Computed values

Within PET-OMat-S (machine-learned potential), La₃FeSn in P4mm, tetragonal is found to have a volume of 29.3 Å³/atom. Within DFT (PBEsol), PtTeO in P4/mmm, tetragonal is found to have a volume of 17.0 Å³/atom. TaMo₈ in I4/mmm, tetragonal (under 4.5 GPa pressure) was studied in DFT (PBEsol), where its volume equals 15.3 Å³/atom. cubic strontium titanium oxide in Pm3̄m, cubic ((111) in-plane biaxial strain of -1.2%) was studied in mBEEF, where its volume equals 11.8 Å³/atom. In experiments on unstrained SrTiO3 (Pm-3m), the volume is 11.91 Å³/atom (diffraction). Within DFT (PBEsol), Ga₆AlP₆As in R3m, rhombohedral is found to have a volume of 20.5 Å³/atom. W₂NiPt in Pmmm, orthorhombic was studied in DFT (r2SCAN), where its volume equals 14.3 Å³/atom. VNi₃Se₄ in P4̄2m, tetragonal ((001) in-plane biaxial strain of +1%) was studied in DFT (PBEsol), where its volume equals 18.5 Å³/atom. Within DFT (PBEsol), CoAu₃In₃Sn in Pmm2, orthorhombic (magnetic ordering: ferromagnetic) is found to have a volume of 19.4 Å³/atom. Within DFT (PBEsol), SrNbO₃ in P6₃mc, hexagonal (under 15 GPa pressure) is found to have a volume of 12.4 Å³/atom. In the lab, SrNbO3 (Pnma) at ambient pressure shows a volume of 13.07 Å³/atom (diffraction). RuRhCo₂Al₄ in I4/mmm, tetragonal was studied in SevenNet-l3i5 (machine-learned potential), where its volume equals 12.6 Å³/atom. Pb₄Cd₂Te₅Se in C2/m, monoclinic ((001) in-plane biaxial strain of -2%) was studied in DFT (r2SCAN), where its volume equals 31.2 Å³/atom. VMoPd₁₀ in C2/m, monoclinic was studied in PET-OMat-S (machine-learned potential), where its volume equals 15.1 Å³/atom. Ag₇Ni₃ in C2/m, monoclinic was studied in DFT (r2SCAN), where its volume equals 15.3 Å³/atom. Within DFT (PBEsol), ZrTaV₄ in Pmma, orthorhombic is found to have a volume of 15.3 Å³/atom. Within DFT (LDA), SnGe₅ in Cm, monoclinic (under 1.5 GPa pressure) is found to have a volume of 23.1 Å³/atom. Within DFT (r2SCAN), RaMoF6 in R-3m (+1% biaxial strain in the (11-20) plane) is found to have a volume of 15.9 Å³/atom. Rh₃Ni₃Ru₂Al₈ in P4/mmm, tetragonal ((001) in-plane biaxial strain of +0.5%) was studied in DFT (PBEsol), where its volume equals 12.7 Å³/atom. IrGa in Pnma, orthorhombic was studied in DFT (r2SCAN), where its volume equals 14.8 Å³/atom. In experiments on IrGa (Pm-3m), the volume is 13.55 Å³/atom (diffraction). Nb₃VSe₁₀ in Pm, monoclinic was studied in rev-vdW-DF2, where its volume equals 25.4 Å³/atom. NaFeO3 in R-3 was studied in DFT (PBEsol), where its volume equals 11.0 Å³/atom. A15 Ti₃Ir (uniaxial strain ε = +1% along [001]) was studied in MACE-MPA-0 (machine-learned potential), where its volume equals 15.4 Å³/atom. As measured, unstrained Ti3Ir (Pm-3n) has a volume of 15.71 Å³/atom (diffraction). WFe₂Ni in P4/mmm, tetragonal ((001) in-plane biaxial strain of +1.6%) was studied in PET-OMat-S (machine-learned potential), where its volume equals 11.9 Å³/atom. Within DFT (PBEsol), Ru₅Al₃ in Cmmm, orthorhombic is found to have a volume of 13.4 Å³/atom. Ga₃B₃As₄Bi₂ in P3m1, trigonal was studied in DFT (r2SCAN), where its volume equals 20.6 Å³/atom. Within DFT (r2SCAN), Pd₅CuP in P4/mmm, tetragonal is found to have a volume of 14.6 Å³/atom. Within MS0, AlRhH₆ in R3̄m, rhombohedral is found to have a volume of 6.7 Å³/atom. MgHgGe₂P₄ in I4̄, tetragonal (uniaxial strain ε = -2.4% along [001]) was studied in hybrid DFT (HSE06), where its volume equals 21.9 Å³/atom. Within hybrid DFT (HSE06), ordered Sc₄.₅In₁.₅N in P3̄m1, trigonal is found to have a volume of 19.3 Å³/atom. Within DFT (r2SCAN), Fe2CoMn3Ni2 in R3m (remark: doubtful) is found to have a volume of 12.5 Å³/atom. GaAl₃SbAs₃ in P3m1, trigonal ((0001) in-plane biaxial strain of +1.2%) was studied in GFN1-xTB (tight binding), where its volume equals 23.6 Å³/atom. Sc₄Sb₂GeP in P3̄m1, trigonal was studied in HISS, where its volume equals 22.5 Å³/atom. Within SevenNet-l3i5 (machine-learned potential), Ge₃Pb₃C₄ in R3m, rhombohedral (remark: doubtful: it relaxed to a cell whose proportions differ from the given one's by over 8%) is found to have a volume of 17.1 Å³/atom.